Simulation summary

crystal	space group	system	theory	remark	total magnetic moment per atom [μB/atom]	expt.
MgFePt2	P4/mmm	+1% biaxial (001) strain at constant perpendicular cell length	DFT-LDA	-	0.9	-
Mn2CoSn	F-43m	-	HSE	doubtful: the run may have ended in a false, metastable or unconverged electronic or spin state	2.3	saturation moment per atom = 0.745 μB (polycrystal, 5 K, SQUID)
MnNi	Pmma	with the lattice vectors of MnPt	AM05	-	0.0	-
MoVS2Se2	P3m1	-	r²SCAN+D3(BJ)	-	0.2	-